1. HfZrSbP (P-6m2), on the lattice of HfZrAsP: DFT (PBEsol) calculated E_gap 0.0 eV
2. rock-salt TaC (Fm-3m): DFT (PBEsol) V/N 11 Å³/atom [experimental value: volume = 11.04 Å³/atom (diffraction)]
3. VHf3N (C2/m): r2SCAN meta-GGA N(E) within ~0.2 eV of EF 0.706 states/eV per atom
4. InNa3Cl6 (R-3): DFT (PBEsol) bulk modulus 23 GPa
5. H4GeNCl3 (R3): HSE06+BSE n at 589 nm including e–h interaction 2.297
6. WHf4Se5Te5 (P3m1): r2SCAN-L (remark: doubtful: it includes the strain energy of another functional's geometry) ΔEf -0.9 eV atom⁻¹
7. Pt2Co5 (C2/m): r2SCAN meta-GGA magnetization M 1.5 μ_B/atom
8. pyrite PdSe2, -1% uniaxial strain along [010]: TM V/N 20 Å³/atom [experimental value: unstrained PdSe2 (Pbca): volume = 21.20 Å³/atom (diffraction)]
9. Ag12NbZrSb2 (I4/mmm): PET-OMat-S (machine-learned potential) ΔEf 0.1 eV atom⁻¹
10. C2H4N2Se2 (P2_1/c): DFT-LDA (remark: doubtful) directionally averaged hole effective mass (harmonic mean) 1.780 m_e
11. TaPd3TeSe7 (Pm), -1.2% uniaxial strain along [001]: r2SCAN+D3(BJ) (remark: doubtful) longest Pd–neighbour distance in the first coordination sphere 3.190 Å
12. AuCuPt2Mn4 (C222): HSE06 hybrid DFT V/N 15 Å³/atom